## Au₂GdPd₂ [C2/m]
r2SCAN results
mean atomic volume: 18 Å³ per atom

## Ba₂Li₃Sb₄ [Ibam]
r2SCAN+rVV10 results
mean atomic volume: 29 Å³ per atom

## AlHTe [Pmn2₁]
HSE06 results
mean atomic volume: 25 Å³ per atom

## AgCd2GaS4 [Pmn21]
r2SCAN results
mean atomic volume: 23 Å³ per atom
observed: volume 23.30 Å³/atom (293 K, diffraction)

## IrTeBr [R3m]
r2SCAN+rVV10 results
mean atomic volume: 26 Å³ per atom

## AgBr [P63/mmc]
r2SCAN results
mean atomic volume: 24 Å³ per atom
observed: AgBr (Fm-3m): volume 24.07 Å³/atom (diffraction)

## LiN₃Si₂ [Cmc2₁]
r2SCAN results
mean atomic volume: 10 Å³ per atom

## I₈K₂Mn₃ [R-3m]
r2SCAN+U+rVV10 results
mean atomic volume: 39 Å³ per atom

## Ruddlesden-Popper Al₂La₂O₇Sr
r2SCAN results
mean atomic volume: 12 Å³ per atom

## BeP₂Zr₂ [P6₃/mmc]
r2SCAN results
mean atomic volume: 16 Å³ per atom

## Be₂F₆Mn [C2]
PBE results
mean atomic volume: 17 Å³ per atom

## AlMnO₃ [Pna2₁]
r2SCAN results
mean atomic volume: 10 Å³ per atom